Computed values

Experimentally, Al1 Co4 Y1 (alloy, P6/mmm) has an ordered moment of 1.5 μB (for Co, 2 K, powder neutron diffraction). Experimentally, Al1 Co4 Y1 (alloy, P6/mmm) has a saturation moment per atom of 0.7 μB (4 K, magnetisation to 9 T).
Task: estimate the DFT-r2SCAN result for Al1 Co4 Y1 [P6222, #180].
Answer: maximum on-site magnetic moment 1.86 μB, saturation magnetization 0.85 T, magnitude of the spin polarization at the Fermi level 42 % and energy of the lowest non-ferromagnetic order relative to the ferromagnetic state 110 meV per magnetic atom

When F3 Fe1 K1 (perovskite, Pm-3m) is measured, the ordered moment is 4.4 μB (for Fe, neutron diffraction).
Task: estimate the r2SCAN+U result for F3 Fe1 K1 [Cmmm, #65].
Answer: maximum on-site magnetic moment 3.46 μB, saturation magnetization 0.00 T and energy of the lowest non-ferromagnetic order relative to the ferromagnetic state -43 meV per magnetic atom

Task: estimate the r2SCAN+U result for Cr3 O8 [P-3, #147] (remark: the magnetic order is undecided).
Answer: maximum on-site magnetic moment 1.68 μB, saturation magnetization 0.15 T and energy of the lowest non-ferromagnetic order relative to the ferromagnetic state 0.0 meV per magnetic atom

Task: estimate the r2SCAN+U result for F6 Mg1 Mo1 [R-3, #148] (remark: the magnetic order is undecided).
Answer: maximum on-site magnetic moment 1.13 μB, saturation magnetization 0.22 T and energy of the lowest non-ferromagnetic order relative to the ferromagnetic state 0.0 meV per magnetic atom

Task: estimate the r2SCAN+U result for Co1 Fe1 O4 Si1 [Cc, #9].
Answer: maximum on-site magnetic moment 3.35 μB, saturation magnetization 0.00 T and energy of the lowest non-ferromagnetic order relative to the ferromagnetic state -24.9 meV per magnetic atom

Q: What does DFT-r2SCAN give for Cs1 Li2 Mg2 Sn2 [R-3m, #166]?
A: The maximum on-site magnetic moment is 0.12 μB, the saturation magnetization is 0.04 T, the magnitude of the spin polarization at the Fermi level is 59 % and the energy of the lowest non-ferromagnetic order relative to the ferromagnetic state is 22 meV per magnetic atom.

Measurements on F2 Mn1 (rutile, P42/mnm) find an ordered moment of 5 μB (for Mn).
Task: estimate the r2SCAN+U result for F2 Mn1 [Pa-3, #205].
Answer: maximum on-site magnetic moment 4.30 μB, saturation magnetization 0.00 T and energy of the lowest non-ferromagnetic order relative to the ferromagnetic state -14 meV per magnetic atom

Q: What does r2SCANh give for CuFe(CO3)2 [P-1]?
A: The maximum on-site magnetic moment is 3.47 μB and the saturation magnetization is 0.00 T.

Q: What does r2SCAN+U give for F8 Mn1 Ru1 [C2221, #20] (remark: the magnetic order is undecided)?
A: The maximum on-site magnetic moment is 3.10 μB, the saturation magnetization is 0.08 T and the energy of the lowest non-ferromagnetic order relative to the ferromagnetic state is -36 meV per magnetic atom.

Q: What does DFT-r2SCAN give for B12 Gd1 [Fm-3m, #225]?
A: The maximum on-site magnetic moment is 6.96 μB, the saturation magnetization is 0.00 T and the magnitude of the spin polarization at the Fermi level is 0.0 %.

In experiments on Fe1 O3 Sc1 (R3c), the ordered moment is 3.71 μB (for Fe, roughly, at 5 K).
Q: What does r2SCAN+U give for Fe1 O3 Sc1 [R-3, #148]?
A: The maximum on-site magnetic moment is 3.98 μB, the saturation magnetization is 0.00 T and the energy of the lowest non-ferromagnetic order relative to the ferromagnetic state is -6 meV per magnetic atom.

Task: estimate the DFT-r2SCAN result for Fe2 K1 Rb2 S4 [Cmcm, #63].
Answer: maximum on-site magnetic moment 3.39 μB, saturation magnetization 0.00 T and energy of the lowest non-ferromagnetic order relative to the ferromagnetic state -160 meV per magnetic atom

Q: What does DFT-r2SCAN give for C1 Cr1 Ga1 Mn1 [R3m, #160]?
A: The maximum on-site magnetic moment is 2.63 μB, the saturation magnetization is 1.20 T, the magnitude of the spin polarization at the Fermi level is 6 % and the energy of the lowest non-ferromagnetic order relative to the ferromagnetic state is 29 meV per magnetic atom.

Task: estimate the DFT-r2SCAN result for Ca2 Mn1 O6 Os1 [P21/c, #14].
Answer: maximum on-site magnetic moment 3.07 μB, saturation magnetization 0.10 T, magnitude of the spin polarization at the Fermi level 100 % and energy of the lowest non-ferromagnetic order relative to the ferromagnetic state -163.3 meV per magnetic atom

Task: estimate the r2SCAN+U result for F6 Fe1 He2 Zr1 [I4/mmm, #139].
Answer: maximum on-site magnetic moment 3.48 μB, saturation magnetization 0.00 T and energy of the lowest non-ferromagnetic order relative to the ferromagnetic state -1 meV per magnetic atom

Q: What does DFT-r2SCAN give for Al2 Mn1 Te4 [Amm2, #38]?
A: The maximum on-site magnetic moment is 4.34 μB, the saturation magnetization is 0.00 T and the energy of the lowest non-ferromagnetic order relative to the ferromagnetic state is -41.3 meV per magnetic atom.